Computed values

compound; symmetry; case; method; calculated band gap [eV]; measured
CuCdAlS3; Cm; +2% biaxial strain in the (001) plane, other dimensions held; DSH; 2.5; -
NbRhBi; No. 216; -; hybrid DFT (HSE06); 0.0; -
Ca3Al2As4; C2/c; +2.4% biaxial strain in the (010) plane; DSH; 2.0; -
PdZn2; No. 225; at the lattice parameters of PdAl2; DFT (PBEsol); 0.0; -
InGa5AlAs7; R3m; -; HISS; 1.4; -
B2 MgSc; No. 221; -; BEEF-vdW; 0.0; -
Be4Zn4S5Se3; No. 156; -; r2SCANh; 3.3; -
SnPb5Si2; No. 38; -; DFT (LDA); 0.0; -
K3Na6As2P; No. 71; -; HSE03; 1.2; -
anatase HfO2; -; -; GLLB-SC; 7.6; HfO2 (monoclinic, P21/c): band gap = 5.7 eV
Li2BaZrO4; No. 121; -; MGGAC; 5.1; -
CsRbTeSe; No. 156; -; DFT (PBEsol); 0.5; -
In2Ga3P3As2; R3m; +1% biaxial strain in the (11-20) plane; hybrid DFT (HSE06); 0.8; -
Sr3InO; Pm-3m; +2% biaxial strain in the (001) plane; DFT (PBEsol); 0.0; -
rhombohedral Al4C3; R-3m; -1.5% biaxial strain in the (11-20) plane; DD-r2SCANH; 2.2; unstrained Al4C3 (R-3m): band gap = 2.3 eV (single crystal, optical absorption)
NbRh; No. 10; at 3 GPa; hybrid DFT (HSE06); 0.0; NbRh (phase not stated) at ambient pressure: band gap = 0 eV (a metal, no gap)
Pd7Ga; Fm-3m; -; PBEsol+DMFT; 0.0; -
Sr2HfSnO6; C2/m; -; DD-r2SCANH; 7.2; -
BaMg2O3; No. 71; (010)-plane biaxial strain: -2.25%, cell clamped out of plane; rev-vdW-DF2; 3.2; -
AlP; No. 136; (100)-plane biaxial strain: +3%, cell clamped out of plane; DFT (r2SCAN); 2.0; unstrained AlP (zincblende, F-43m): band gap = 2.41 eV (300 K, indirect)
MgHfIrTl; No. 216; at the lattice parameters of MgHfIrAl; TM; 0.9; -
OsRuP4; No. 10; at the lattice parameters of OsRuAs4; GW (G0W0 from HSE06); 1.1; -
ordered Si0.5Sn0.5; No. 187; (0001) in-plane biaxial strain of -0.8%; hybrid DFT (HSE06); 0.7; -
SnSi3; P2/m; on the lattice of GeSi3; mTASK; 0.3; -
NaLaOsH6; No. 216; -; hybrid DFT (HSE06); 3.7; -
Rb2SBr4I2; No. 12; -; GW (G0W0 from HSE06); 2.4; -
ZnScGaS3Te; No. 1; -; DFT (r2SCAN); 2.2; -
FeIrSi8; No. 65; -; HSE12s; 0.0; -
Hf3ZrC4; P-6m2; -; rVV10; 0.0; -
CaMgPd6; No. 123; -; DFT (PBEsol); 0.0; -
ZrPb2; No. 63; -; LAK; 0.0; -
Hg2Be4S3Se3; No. 156; -; DFT (LDA); 0.8; -